1. ordered Sn0.5Ge0.5S [P4mm]: rVV10 hole effective mass (harmonic mean over directions) 0.492 m_e
2. AgNaO [I4/mmm], I-4m2 before relaxation: DFT-r2SCAN atomic volume 17.0 Å3/atom [expt.: volume 17.43 Å³/atom (diffraction)]
3. ordered Al0.5Ga0.5N [P3m1]: PET-MAD-S 1.6 (machine-learned potential) atomic volume 10.9 Å3/atom
4. CHf5N4 [R-3m]: DFT-PBE crystal density 13.46 g/cc, ⟨d_NN⟩ 2.268 Å, length of lattice vector a 3.227 Å, unit-cell parameter c 39.41 Å, avg. NN distance at the Hf site (6 neighbors) 2.280 Å
5. Al2GaN4Y [Pm]: DFT-PBEsol formation energy from the elements -1.13 eV/atom
6. ordered Ti0.75Zr0.25Si [Pmmm]: PET-OMAD-S (machine-learned potential) atomic volume 15.0 Å3/atom
7. InB2N3 [P63/mcm]: rev-vdW-DF2 formation energy from the elements -0.57 eV/atom
8. ordered In0.5Al0.5P [P-4m2]: PBE+D3 (remark: doubtful: it includes the strain energy of another functional's geometry) formation energy from the elements -0.43 eV/atom
9. Ga3N2As [Imm2]: DFT-PBE (remark: doubtful: it includes the strain energy of another functional's geometry) formation energy from the elements -0.15 eV/atom
10. LaNd3O14Zr4 [R-3m]: DFT-r2SCAN net spin moment 0.41 μ_B/atom
11. LiCo2BiO4 [P4/nmm]: PBE+U length of lattice vector a 6.965 Å, unit-cell parameter c 4.436 Å
12. CdZn2SeTe2 [P3m1]: GW (G0W0 from PBEsol) calculated min. direct gap 0.790 eV